Computed values

GaBNP (P3m1), at 2 GPa; r2SCAN; volume 12 Å³/atom
B1 zinc monoxide, +1.5% isotropic strain within the (110) plane; PBEsol on HSE06 bands+SOC; electron mobility at 300 K (mean over directions) 378.1 cm²/(V s); electron mobility at 300 K (in the strained plane, on average) 377.7 cm²/(V s); electron mobility at 300 K (normal to the strained plane) 378.8 cm²/(V s); vs experiment: unstrained ZnO (adamantine, P63mc): electron mobility 200 cm²/(V s) (300 K, Hall mobility)
GaAl2PAs2 (I-4m2, tetragonal), +2.4% isotropic strain within the (001) plane; PBEsol on HSE06 bands+SOC; electron mobility at 300 K (mean over directions) 456.7 cm²/(V s); electron mobility at 300 K (in the strained plane, on average) 584.8 cm²/(V s); electron mobility at 300 K (normal to the strained plane) 200.5 cm²/(V s); hole mobility at 300 K (mean over directions) 363.7 cm²/(V s); hole mobility at 300 K (in the strained plane, on average) 296.1 cm²/(V s); hole mobility at 300 K (normal to the strained plane) 499.0 cm²/(V s)
K3ScBr6 (C2/m, monoclinic); r²SCAN+D3(BJ)-ATM; mean electronic relative permittivity 2.816; long-wavelength refractive index (mean over directions) 1.678
Mg2CdHgTe4 (P3m1), +2% biaxial strain in the (0001) plane; r2SCAN; lowest optical phonon at the zone centre (negative if imaginary) 21.67 cm⁻¹
PbSiGe2 (Pmm2, orthorhombic); LAK; volume 28 Å³/atom
InAl5As6 (R3, rhombohedral); r2SCAN; shear modulus (Hill average) 40.97 GPa; Young's modulus (Hill average) 103.5 GPa; elastic constant C11 132.9 GPa; elastic constant C12 49.65 GPa; elastic constant C13 34.25 GPa
SnGe5S2Te4 (Cm, monoclinic); PBEsol (remark: without LO-TO splitting); highest zone-center phonon frequency 202 cm-1
chalcopyrite-type CuPN2; r2SCAN (remark: doubtful: two programs disagree under PBEsol); mean lattice thermal conductivity at 300 K 16.39 W/(m K); lattice thermal conductivity across the c axis at 300 K 15.25 W/(m K); mean lattice thermal conductivity at 300 K with a single isotope of each element 16.45 W/(m K)
Mg2SeTe (R-3m, rhombohedral); SOGGA11; bulk modulus 60 GPa
GaAl2As3 (P31m, trigonal); PET-MAD-S 1.6 (machine-learned potential); volume 23 Å³/atom
SrLuZn2Si2 (P-3m1, trigonal); optB88-vdW; volume 21 Å³/atom
Co2RhNi3Cd6 (Immm, orthorhombic); HSEsol; density of states within about 0.4 eV of the Fermi level 0.342 states/eV per atom; spin polarisation near the Fermi level -3.88 %; largest spin moment on one atom 1.952 μB
K4GaI5 (I4, tetragonal); MACE-MPA-0 (machine-learned potential); bulk modulus 11 GPa
thorium nitride bromide (P4/nmm, tetragonal), -1.5% isotropic strain within the (001) plane; LDA (remark: doubtful: it relaxed to a cell whose proportions differ from the given one's by over 8%); volume 20 Å³/atom
Ba4SbICl4 (Cm); r2SCAN; static dielectric constant 9
Ba2ZrTaO6 (Fm-3m, cubic); SevenNet-0 (machine-learned potential); volume 15 Å³/atom
Ga2AlPAs2 (Imm2, orthorhombic); PBEsol; hole mass (harmonic mean over directions) 0.174 m_e; shear modulus (Hill average) 44.24 GPa; Young's modulus (Hill average) 110.9 GPa; Poisson's ratio (Hill average) 0.254; Vickers hardness (empirical estimate) 6.680 GPa
Hf3Te2 (I4/mmm, tetragonal); vdW-DF2; lowest optical phonon at the zone centre (negative if imaginary) 51.32 cm⁻¹
Be3ZnSe4 (P-43m), at 8 GPa; DD-r²SCANH; theoretical band gap 3.8 eV
Cs2HfCl4Br2 (C2/m), +1% biaxial strain in the (100) plane; r2SCAN; longest distance from Br to its first shell of neighbours 2.626 Å; strain normal to the (100) plane -0.528 %
BaCdF4 (Cmc21, orthorhombic); vdW-DF-C09; mean electron effective mass 0.55 m_e
CuAsS (Pmn21, orthorhombic), cell parameters taken from NiAsS; HSE03+SOC; theoretical band gap 0.0 eV
alpha-platinic oxide (P63mc, hexagonal), -2% isotropic strain within the (0001) plane; HSE06+D3(BJ); theoretical band gap 3.2 eV; vs experiment: PtO2 (P-3m1): band gap 1.3 eV (film, optical)
Ba2Al (I4/mmm, tetragonal); r2SCAN; volume 46 Å³/atom
H3SBr (R3m, rhombohedral), uniaxially strained by -3% along [1-100]; HSE06+D3 (remark: without LO-TO splitting); highest zone-center phonon frequency 2256 cm-1
ZnCu2 (Fd-3m, cubic); LDA; density of states within about 0.2 eV of the Fermi level 0.359 states/eV per atom
Zn2AlPN4 (I-4, tetragonal); r2SCAN; volume 10 Å³/atom
Nb3Pd2 (I4/mmm, tetragonal), +3% isotropic strain within the (001) plane; PBEsol (remark: without LO-TO splitting); highest zone-center phonon frequency 231 cm-1
MgLaPtAu (R3m); r2SCAN; density of states within about 0.2 eV of the Fermi level 0.451 states/eV per atom; mean Fermi velocity 5.853 10⁵ m/s; Drude plasma energy (mean over directions) 4.489 eV; Drude plasma energy (in the basal plane) 4.950 eV; Drude plasma energy (along c) 3.382 eV; resistivity times mean free path, ρλ (mean over directions) 17.41 10⁻¹⁶ Ω m²
SiGe5 (Imm2); GFN1-xTB (tight binding) (remark: without LO-TO splitting); highest zone-center phonon frequency 311 cm-1
MgCuP (F-43m, cubic); r²SCANh; theoretical band gap 1.7 eV